DFT results

compound  symmetry  case  lab value  theory  remark  atomic volume [Å^3/atom]
tetragonal Al3Rh2Ti  No. 123  (001)-plane biaxial strain: -0.75%  -  HISS  -  13.9
TaSi4C4Sn  P3m1  -  -  DFT-r2SCAN  -  12.9
tetragonal GaMg2NaO4  No. 121  -  -  DFT-PBEsol  -  12.4
TlAuI2  C2/m  +0.5% uniaxial strain along [001]  -  SCAN+rVV10  -  40.0
trigonal CdLiO2Rb  No. 156  -  -  DFT-PBEsol  -  15.3
orthorhombic AuCu3In2  No. 38  -  -  DFT-PBEsol  -  15.6
WMoSiGe3  Cm  +0.5% uniaxial strain along [100]  -  MACE-MPA-0 (machine-learned potential)  -  15.0
1:2 ordered perovskite Ba3CaO9Ta2  -  -  -  CHGNet 0.3.0 (machine-learned potential)  -  15.2
tetragonal LiNaO4Te  No. 82  +0.8% uniaxial strain parallel to [110]  -  PBEsol+D3(BJ)  -  15.5
rhombohedral BiCsF6Rb2  No. 146  (0001)-plane biaxial strain: -1%  -  DFT-PBEsol  -  23.3
Ge3As4  Fd-3m  -  -  DFT-PBEsol  -  22.0
trigonal CaO6Ru2  No. 162  -  -  MACE-MPA-0 (machine-learned potential)  -  13.3
hexagonal AlC2Ta3  No. 194  at a pressure of 8 GPa  AlC2Ta3 (P63/mmc) at ambient pressure: volume = 13.18 Å³/atom (293 K, diffraction)  DFT-r2SCAN  -  12.8
tetragonal Ni5SbTe2  No. 139  -  -  rVV10  -  17.8
monoclinic O7Sc2SiSn  No. 8  -  -  DFT-r2SCAN  -  12.9
tetragonal AgNiTi4  No. 123  -  -  DFT-PBEsol  -  15.4
orthorhombic MnRu3Si4Y2  No. 21  -  -  DFT-PBEsol  doubtful: it relaxed to a cell whose proportions differ from the given one's by over 8%  16.0
orthorhombic SnTi3  -  -  -  DFT-r2SCAN  -  17.8
SnBiTe3  R-3  -  -  DFT (LDA)  -  33.8
rhombohedral BeCd3S2Se2  No. 160  -  -  OFR2  -  23.7
HfAg5  P-62m  -  -  PET-OMAD-S (machine-learned potential)  -  17.2
tetragonal AuMg3Pt2  No. 123  (110)-plane biaxial strain: +1.5%  -  PET-OMAD-S (machine-learned potential)  -  16.2
tetragonal AsO8SbScY  No. 119  -  -  HISS  -  12.8
tetragonal KLi2S4Sb  No. 121  -  -  r²SCAN+D3(BJ)  -  23.3